Calculated properties

Compound  Symmetry  System  Theory  Result  lab value
zinc platinum oxide (ZnPt3O6)  Cmmm, no. 65  -  DFT-r2SCAN  atomic volume 11 A^3/atom  -
chalcopyrite silver thioaluminate  -  -  r2SCAN+rVV10  lowest hole effective mass in any crystal direction 1.83 m₀; largest principal effective mass of holes 3.15 m₀; splitting between the spin-up and spin-down valence band maxima 0.00 eV; VB1–VB2 splitting at the VBM 0.41 eV  -
Sc2Rh3Ga  R-3m  -  DFT-r2SCAN  magnetic moment 0.0 Bohr magnetons per atom  -
ordered Ga0.25Al0.75N  Pm, no. 6  copper on the aluminum site (Cu_Al)  the study of a defect (r2SCAN, against HSE06's band edges)  energy of formation of the defect with the Fermi energy at the gap centre, in the growth limit that favours it 3.62 eV  -
calcium ferrite-type strontium indium oxide  -  (001) surface plane  DFT-r2SCAN  E_vac − E_CBM (semilocal DFT) 3.37 eV; VBM depth below vacuum (semi-local functional) 6.00 eV  -
intermetallic WRh7  C2/m, no. 12  -  DFT-r2SCAN  formation energy from the elements -0.1 eV/atom  -
scandium hafnium nitride (Sc4HfN4)  R-3m, no. 166  -  r2SCAN+rVV10  mass per unit volume 5.95 g/cm^3; decomposition energy ΔE_d (compound minus competing phases) 46 meV per atom; cohesive energy E_c 6.72 eV/atom; density of states at the Fermi energy 0.36 per eV per atom  -
strontium iridium oxide (Sr4IrO6)  R-3c, no. 167  -  DFT-r2SCAN  elongation of the Wulff shape 1.5; flatness of the equilibrium crystal shape 1; surface area fraction of the dominant form on the equilibrium crystal shape 50 %; weighted surface energy of the Wulff shape 1.051 J m-2; formation energy of a 5 nm nanoparticle -2.376 eV/atom; equilibrium crystal shape (ECS) sphericity Ψ 0.93  -
tetragonal gadolinium dicarbide  -  -  DFT-r2SCAN  elongation of the Wulff shape 1.43; flatness of the equilibrium crystal shape 1; surface area fraction of the dominant form on the equilibrium crystal shape 74 %; weighted surface energy of the Wulff shape 0.84 J m-2; formation energy of a 5 nm nanoparticle -0.194 eV/atom; equilibrium crystal shape (ECS) sphericity Ψ 0.80  -
bismuth titanium niobium oxide (BiTiNbO6)  P1, no. 1  neutral oxygen vacancy (V_O)  r2SCAN+U  vacancy-induced change in total magnetic moment 0.00 Bohr magnetons  -
ZrPt2In7  I4/mmm  (100) surface  DFT-r2SCAN  specific surface energy 0.8 J m-2  -
copper silicide (Cu7Si)  P-6m2, no. 187  -  DFT-r2SCAN  formation energy from the elements 0.0 eV/atom  -
Sn7RhZn8Cu8Ag8Se32  C2, no. 5  -  r2SCAN+rVV10  mass per unit volume 5.79 g/cm^3; decomposition energy ΔE_d (compound minus competing phases) 53 meV per atom; cohesive energy E_c 3.35 eV/atom; density of states at the Fermi energy 0.04 per eV per atom  -
intermetallic Ti6CrCo5  Cmmm, no. 65  -  DFT-r2SCAN  elongation of the Wulff shape 1.01; flatness of the equilibrium crystal shape 1.01; weighted surface energy of the Wulff shape 2.347 J m-2; formation energy of a 5 nm nanoparticle -0.072 eV/atom; equilibrium crystal shape (ECS) sphericity Ψ 0.94  -
CoIn16Si15O48  P312  -  DFT-HSE06  calculated VBM–CBM gap 2.4 eV  -
ordered Cd0.5Zn0.5Te  I-42d, no. 122  neutral tellurium vacancy (V_Te), tellurium-rich environment  r2SCAN+rVV10  formation energy 2.9 eV  -
orthorhombic holmium ferrite  -  -  r2SCAN+U  atomic volume 11 A^3/atom  volume 11.22 Å³/atom (diffraction)
holmium aluminum nitride (Ho3AlN)  Pm-3m, no. 221  -  DFT-r2SCAN  atomic volume 21 A^3/atom  -
intermetallic LaZn3In  I4mm, no. 107  -  r2SCAN+rVV10  magnetic moment 0.0 Bohr magnetons per atom  -
intermetallic Ti4AgZn  P4/mmm, no. 123  -  RPA on RPBE's orbitals, for r2SCAN's lowest face  surface energy γ (RPA) 1.65 J m-2  -
CuSbS  Pnma, no. 62  -  DFT-HSE06  calculated lowest direct bandgap 0.65 eV; calculated band gap with SOC 0.57 eV  -
tin vanadium oxide (SnVO4)  Cmmm, no. 65  start: HSE06  DFT (HSE06)  E_g (HSE06 starting point for G₀W₀) 2.83 eV  -
1T-chromium diselenide  -  -  r2SCAN+rVV10, from the Fermi surface  average plasma frequency ω_p 3.97 eV  -
Ca2PtIrO6  P21/c  -  DFT-r2SCAN  atomic volume 12 A^3/atom  -